| Formula | Symmetry | System | measured | Theory | Remark | Result |
|---|---|---|---|---|---|---|
| SrCaYBiO6 | P-1 | - | - | HSE | - | calculated bandgap energy 3.79 eV |
| Ca3Ga3N5 | P-1 | - | - | GGA-PBEsol | - | formation energy from the elements -0.77 eV atom⁻¹ |
| (100) Zn2BeO3 surface | Cmc21 | - | - | r²SCAN | - | E_surf 1.24 J/m2 |
| SrPb3S4 | R-3m | - | - | HSE | - | calculated lowest direct bandgap 1.47 eV; calculated Eg (with SOC) 1.00 eV; ρ_calc 6.47 g/cm^3; formation energy ΔEcp relative to the most competing phases 14 meV per atom |
| CsGeI3 | R3m | - | - | G₀W₀@r2SCAN (with r2SCAN's spin-orbit coupling added) | - | calculated minimum direct band gap (G0W0+SOC) 1.32 eV; calculated direct QP gap minus fundamental QP gap (G_0W_0, SOC included) 0.00 eV |
| Al31HfO48 | R3 | - | - | r²SCAN | - | shear modulus μ 152 GPa; E 380 GPa |
| eta-carbide Ti3NiAl2C | - | H interstitial | - | r²SCAN | - | single-atom hydrogen binding energy in the host 0.68 eV; partial atomic volume of a single added H atom -0.4 Å³; difference in total cell magnetic moment (with minus without one interstitial H atom) 0.00 Bohr magnetons |
| CoAl3 | C2/m | interstitial N | - | r²SCAN | - | single-atom nitrogen binding energy in the host 0.21 eV; partial atomic volume of a single added N atom 6.9 Å³; difference in total cell magnetic moment (with minus without one interstitial N atom) 0.00 Bohr magnetons |
| Sc2Ni6Ge | C2/m | (001) surface | - | RPBE | - | RPBE ΔE_ads(*O) -0.36 eV; *CO adsorption energy ΔE from RPBE -1.90 eV; DFT-RPBE adsorption energy of atomic oxygen minus that of CO 1.54 eV |
| (101) CoSi3P3 surface | P21 | - | - | HSE06, as a correction to r2SCAN+rVV10 | - | ionization energy of the lowest-energy surface (HSE06) 5.81 eV; electron affinity χ calculated with HSE06 3.91 eV |
| Sr4Hf3O10 | I4/mmm | - | - | HSE | - | calculated bandgap energy 5.29 eV |
| (010) Sr2Ta2O7 surface | Cmcm | - | - | band alignment in G0W0 (on r2SCAN's bands) | - | IP (G0W0, most stable surface) 7.97 eV; electron affinity from one-shot GW 2.92 eV |
| K3AuGe4 | Pmmn | - | - | r2SCAN+rVV10 | - | ρ_calc 4.24 g/cm^3; formation energy ΔEcp relative to the most competing phases -47 meV per atom; energy of cohesion 3.15 eV atom⁻¹ |
| LuScIr2 | P4/mmm | - | - | r²SCAN | - | net magnetic moment μ 0.00 Bohr magnetons per atom |
| Sc3Sb2Se | Immm | (010) surface | - | r²SCAN | on (010), next to Sc | r2SCAN H2* dissociation barrier 1.30 eV; kinetic barrier to dissociative adsorption of H2 gas with the r2SCAN meta-GGA 1.12 eV |
| TbBiSe3 | R3m | - | - | r2SCAN+rVV10 | - | ρ_calc 7.02 g/cm^3; formation energy ΔEcp relative to the most competing phases 44 meV per atom |
| (103) CaRh2Ge2 surface | I4/mmm | - | - | r²SCAN | - | E_vac − EF 4.07 eV |
| NiZnSb2 | P-3m1 | - | - | r²SCAN | - | formation energy from the elements -0.13 eV atom⁻¹ |
| Gd2MgPtO6 | P21/c | - | - | HSE | - | calculated lowest direct bandgap 3.91 eV; calculated Eg (with SOC) 3.83 eV |
| In2SeS2 | Cc | - | - | r²SCAN | - | formation energy from the elements -0.71 eV atom⁻¹ |
| (10-10) Zr5Al4 surface | P63/mcm | - | - | r²SCAN | - | E_surf 1.72 J/m2 |
| Al2Si2O7 | C2/c | - | - | a fit to the RPA's screening (on r2SCAN's bands) | - | range-separation parameter 1.44 Å⁻¹ |
| SnGe3O8 | Immm | Te substituting for Sn | - | the study of a defect (r2SCAN, against HSE06's band edges, with one trapped carrier's self-interaction removed) | - | formation energy of the defect with the Fermi level at mid-gap, under growth conditions that favour it -0.48 eV |
| (100) HoGaO3 surface | Pnma | - | - | GGA-PBEsol | - | E_surf 1.38 J/m2 |
| Ti6N5 | C2/m | - | - | r²SCAN | - | elongation of the equilibrium crystal shape 1.03; degree of flatness of the equilibrium particle shape 1; fractional area of the dominant set of symmetry-equivalent faces on the Wulff polyhedron 67 %; area-averaged γ of the equilibrium crystal shape (ECS) 1.65 J/m2; energy of formation of a 5 nm nanocrystal -1.695 eV atom⁻¹; sphericity of the equilibrium crystal shape 0.81 |
| Sc5O2 | C2/c | - | - | r²SCAN | - | γ (most stable face and termination) 1.19 J/m2; work function of the most stable termination of the lowest-energy surface 3.30 eV |
| Ti3Tc2Zn | P4/mmm | - | - | r²SCAN | - | formation energy from the elements -0.49 eV atom⁻¹ |
| Y3C | Immm | - | - | rev-vdW-DF2 | - | ρ_calc 4.63 g/cm^3; formation energy ΔEcp relative to the most competing phases 57 meV per atom; electronic density of states at the Fermi level N(EF) 1.39 per eV per atom |
| Ca13Nb3Si8O36 | P1 | - | - | r²SCAN | - | formation energy from the elements -3.25 eV atom⁻¹ |
| Sn15ReTe16 | R3m | - | - | r2SCAN+rVV10 | - | calculated bandgap energy 0.00 eV |
| NaAsF6 | Fm-3m | - | - | HSE | - | calculated lowest direct bandgap 8.10 eV |
| VSe | P63/mmc | - | volume 16.59 Å³/atom (diffraction) | r2SCAN, at 300 K with vibrations | - | equilibrium volume at 300 K (r2SCAN + phonons) 18.63 Å³ per atom |